When cubic Al3 Fe1 [Pm3̄m, cubic] (-2.4% biaxial strain in the (110) plane) is calculated with MEAM (force field), the strain energy is 8.042 meV per atom and the ⟨σ_∥⟩ (tension positive) is -3.671 GPa.
We ran PBE on monoclinic ordered AlAs₀.₂₅Sb₀.₇₅ [Cm, monoclinic] (+0.75% biaxial strain in the (010) plane) and found that its m_h* (harmonic average over directions) is 0.167 m_0, its strain energy is 1.145 meV per atom and its ⟨σ_∥⟩ (tension positive) is 0.838 GPa.
When tetragonal PbS₂ (lead disulfide) [I4/mcm, tetragonal] is calculated with r²SCAN, the V/N is 23.8 Å3/atom.
When trigonal In2 La1 O6 Sb1 [P3̄m1, trigonal] (at 6 GPa) is calculated with HSE06@PBE, the calculated electronic band gap is 1.65 eV.
When trigonal Lu1 O6 Sc1 Ti2 [P3̄m1, trigonal] (+0.8% biaxial strain in the (10-10) plane) is calculated with PBE, the magnetic moment per atom is 0.11 μ_B/atom.
We ran HSE06@PBE on tetragonal Se4 Sn1 Zr1 [I4̄, tetragonal] (+3% biaxial strain in the (110) plane) and found that its calculated minimum direct band gap is 1.713 eV.
We ran PBEsol on tetragonal ordered Hf₀.₅Zr₀.₂₅Ti₀.₂₅O₂ [I4̄, tetragonal] (+2.4% biaxial strain in the (100) plane) and found that its calculated electronic band gap is 3.37 eV.
When monoclinic CuCrO₂ (copper(I) chromite) [C2/m, monoclinic] (at 5 GPa) is calculated with PBEsol, the V/N is 10.1 Å3/atom. Measurements on CuCrO2 (R-3m) at ambient pressure find a volume of 10.91 Å³/atom (diffraction).
When 3R-moly disulfide is calculated with LDA, the lowest optical phonon frequency at Γ (imaginary shown as negative) is 294.7 cm^-1.
We ran CHGNet 0.3.0 (machine-learned potential) on matlockite (PbFCl) [P4/nmm] (-0.75% biaxial strain in the (001) plane) (remark: without LO-TO splitting) and found that its highest Γ-point phonon frequency is 266 cm^-1.
When Li2AgBi [F-43m] is calculated with PET-OMat-S (machine-learned potential), the V/N is 20.1 Å3/atom. In experiments on it, the volume is 19.10 Å³/atom (diffraction).
When rhombohedral In1 O6 V3 [R3, rhombohedral] is calculated with PET-OMat-S (machine-learned potential), the arithmetic mean of the Voigt and Reuss shear moduli is 66.25 GPa, the Hill-averaged Young's modulus is 177.7 GPa, the elastic constant C11 is 289.3 GPa, the elastic constant C12 is 166.4 GPa, the elastic constant C13 is 131.4 GPa and the elastic constant C33 is 250.9 GPa.